Simulation summary

[HSE06] tetragonal YIrInGa₄ (space group P4/mmm, tetragonal), point defect In_Ga⁰, 28 atoms per supercell: density of electronic states g(E) within roughly 0.4 eV on either side of the Fermi level = 0.241 states/eV per atom
[r²SCAN] hexagonal Ta₉Co₂S₆ (space group P6̄2m, hexagonal), point defect Ni_Co, sublattice concentration 1/4: density of electronic states g(E) within roughly 0.4 eV on either side of the Fermi level = 0.484 states/eV per atom
[rMS-RPBEl] NdRu4Sb12 (space group Im-3): density of electronic states g(E) within roughly 0.4 eV on either side of the Fermi level = 0.639 states/eV per atom, spin polarisation near the Fermi level = 17.83 %, largest on-site spin moment = 2.943 μB
[r²SCAN] monoclinic Sn₅Se₇ (space group C2/m, monoclinic), point defect Bi_Sn (site 3 of 3), x_Bi = 20%: density of electronic states g(E) within roughly 0.4 eV on either side of the Fermi level = 0.294 states/eV per atom
[HSE06] B2 PdCu (space group Pm-3m) (remark: doubtful: the average over energy may be far from the value at the Fermi level itself, and can even change the other way): density of electronic states g(E) within roughly 0.4 eV on either side of the Fermi level = 0.421 states/eV per atom
[PBEsol] hexagonal NbNi₇ (space group P6̄m2, hexagonal), point defect V_Ni⁰ (site 3 of 3), 24 atoms per supercell (remark: doubtful: the average over energy may be far from the value at the Fermi level itself, and can even change the other way): density of electronic states g(E) within roughly 0.4 eV on either side of the Fermi level = 1.399 states/eV per atom
[r²SCAN] tetragonal Ti₂Te (space group I4/mmm, tetragonal), point defect Zr_Ti, sublattice concentration 1/18: density of electronic states g(E) within roughly 0.4 eV on either side of the Fermi level = 0.813 states/eV per atom
[LDA] orthorhombic V₅Ru (space group Cmmm, orthorhombic): density of electronic states g(E) within roughly 0.4 eV on either side of the Fermi level = 1.045 states/eV per atom
[HSEsol] monoclinic EuAg₄In₈ (space group C2/m, monoclinic), point defect Li_Ag, sublattice concentration 1/8: density of electronic states g(E) within roughly 0.4 eV on either side of the Fermi level = 0.283 states/eV per atom, spin polarisation near the Fermi level = 0.55 %, net magnetic moment of the simulation cell (spin only) = 14.2 μB, largest on-site spin moment = 7.019 μB
[mBEEF] ScZrNi2 (space group Fm-3m), neutral Sc-on-Ni antisite, 32-atom cell: density of electronic states g(E) within roughly 0.4 eV on either side of the Fermi level = 0.884 states/eV per atom
[AM05] cubic BaSr₃Pd (space group Pm3̄m, cubic): density of electronic states g(E) within roughly 0.4 eV on either side of the Fermi level = 0.867 states/eV per atom
[LDA] Cr3Si-type Mo₃Sn, point defect Cd_Sn, sublattice concentration 1/8: density of electronic states g(E) within roughly 0.4 eV on either side of the Fermi level = 0.579 states/eV per atom
[vdW-DF2] orthorhombic SrCaGaSi (space group Amm2, orthorhombic): density of electronic states g(E) within roughly 0.4 eV on either side of the Fermi level = 0.425 states/eV per atom
[PBEsol] tetragonal Fe₂PtPdSi₂ (space group P4mm, tetragonal), point defect Cr_Fe, sublattice concentration 1/8: density of electronic states g(E) within roughly 0.4 eV on either side of the Fermi level = 0.740 states/eV per atom, spin polarisation near the Fermi level = -39.56 %, net magnetic moment of the simulation cell (spin only) = 14.14 μB, largest on-site spin moment = 1.905 μB
[HISS] trigonal Mg₃Y₃IrAgCu (space group P3, trigonal), point defect Ir_Mg⁰, 27 atoms per supercell: density of electronic states g(E) within roughly 0.4 eV on either side of the Fermi level = 0.567 states/eV per atom
[HSE06] rhombohedral Y₂Rh₃Cu (space group R3̄m, rhombohedral), point defect Ni_Cu, sublattice concentration 1/4: density of electronic states g(E) within roughly 0.4 eV on either side of the Fermi level = 0.576 states/eV per atom
[LDA] Y3Au5 (space group P-62m): density of electronic states g(E) within roughly 0.4 eV on either side of the Fermi level = 0.606 states/eV per atom
[MS-B86bl] monoclinic VSn₂NbS₈ (space group P2/m, monoclinic), point defect Se_S (site 2 of 4), sublattice concentration 1/16: density of electronic states g(E) within roughly 0.4 eV on either side of the Fermi level = 0.172 states/eV per atom, spin polarisation near the Fermi level = 73.94 %, net magnetic moment of the simulation cell (spin only) = 3.998 μB, largest on-site spin moment = 1.674 μB
[SG4] tetragonal Zr₄IrPt (space group P4/mcc, tetragonal): density of electronic states g(E) within roughly 0.4 eV on either side of the Fermi level = 1.201 states/eV per atom
[mBEEF] orthorhombic Ti₂TaNbC₄ (space group Pmmm, orthorhombic), point defect V_Nb⁰, 32 atoms per supercell: density of electronic states g(E) within roughly 0.4 eV on either side of the Fermi level = 0.258 states/eV per atom
[r²SCAN] monoclinic Sc₈SnSiGe₂S₄ (space group C2/m, monoclinic): density of electronic states g(E) within roughly 0.4 eV on either side of the Fermi level = 0.305 states/eV per atom
[r²SCAN] Cu2In (space group Cmcm), neutral Cu vacancy, 36-atom cell: density of electronic states g(E) within roughly 0.4 eV on either side of the Fermi level = 0.271 states/eV per atom
[BEEF-vdW] hexagonal Zr₄GaGeC₂ (space group P6̄m2, hexagonal), point defect V_Ge⁰, 32 atoms per supercell: density of electronic states g(E) within roughly 0.4 eV on either side of the Fermi level = 0.424 states/eV per atom
[EV93] L12 CrPt₃ (space group Pm3̄m, cubic): density of electronic states g(E) within roughly 0.4 eV on either side of the Fermi level = 1.131 states/eV per atom, spin polarisation near the Fermi level = 56.61 %, largest on-site spin moment = 2.834 μB [experiment: ordered moment 2.88 μB (for Cr, polarized neutron diffraction)]